AlB2-type TaB2 in P6/mmm | DFT (r2SCAN) | electronic DOS in a window of about ±0.2 eV centered on the Fermi energy 0.320 states/eV per atom | mean magnitude of the group velocity on the Fermi surface 9.096 10⁵ m/s | directionally averaged bare plasma frequency 9.356 eV | unscreened plasma energy in the basal plane 9.228 eV | free-carrier plasma energy in the c direction 9.607 eV | ρ0λ averaged over transport directions 5.707 10⁻¹⁶ Ω m²
Sc3In in Pm-3m | AM05 | electronic DOS in a window of about ±0.2 eV centered on the Fermi energy 1.779 states/eV per atom | mean magnitude of the group velocity on the Fermi surface 1.818 10⁵ m/s
HfTi2C3 in I4/mmm | DFT (r2SCAN) | electronic DOS in a window of about ±0.2 eV centered on the Fermi energy 0.125 states/eV per atom | modulus of rigidity (Hill average) 187.5 GPa | Hill-averaged Young's modulus 449.8 GPa | single-crystal elastic constant C11 500.1 GPa | single-crystal elastic constant C12 128.6 GPa | single-crystal elastic constant C13 116.2 GPa
delta′-NbN in P63/mmc | DFT-PBEsol | electronic DOS in a window of about ±0.2 eV centered on the Fermi energy 0.202 states/eV per atom | mean magnitude of the group velocity on the Fermi surface 4.731 10⁵ m/s | modulus of rigidity (Hill average) 213.3 GPa | Hill-averaged Young's modulus 530.0 GPa | single-crystal elastic constant C11 624.1 GPa | single-crystal elastic constant C12 224.9 GPa [experimental value: NbN (hexagonal epsilon, P63/mmc): Young's modulus 510 GPa (ceramic, 300 K, ultrasonic measurements); NbN (phase not stated): shear modulus 156 GPa (isotropic average)]
hexagonal VB2 | DFT-PBEsol | electronic DOS in a window of about ±0.2 eV centered on the Fermi energy 0.391 states/eV per atom | mean magnitude of the group velocity on the Fermi surface 5.029 10⁵ m/s | modulus of rigidity (Hill average) 255.3 GPa | Hill-averaged Young's modulus 596.3 GPa | single-crystal elastic constant C11 709.2 GPa | single-crystal elastic constant C12 126.8 GPa [experimental value: Young's modulus 510 GPa]
HfTiN2 in P4/nmm | DFT (r2SCAN) | electronic DOS in a window of about ±0.2 eV centered on the Fermi energy 0.372 states/eV per atom
AlB2-type ZrB2, -1% biaxial strain in the (10-10) plane | DFT-PBEsol | electronic DOS in a window of about ±0.2 eV centered on the Fermi energy 0.102 states/eV per atom | directionally averaged bare plasma frequency 4.483 eV | ρ0λ averaged over transport directions 22.65 10⁻¹⁶ Ω m² | strain energy 3.944 meV per atom | average in-plane normal stress (+ tensile, − compressive) -6.423 GPa
gamma-MoC in P-6m2 | DFT-PBEsol | electronic DOS in a window of about ±0.2 eV centered on the Fermi energy 0.208 states/eV per atom | mean magnitude of the group velocity on the Fermi surface 5.731 10⁵ m/s | modulus of rigidity (Hill average) 257.3 GPa | Hill-averaged Young's modulus 627.6 GPa | single-crystal elastic constant C11 653.3 GPa | single-crystal elastic constant C12 224.4 GPa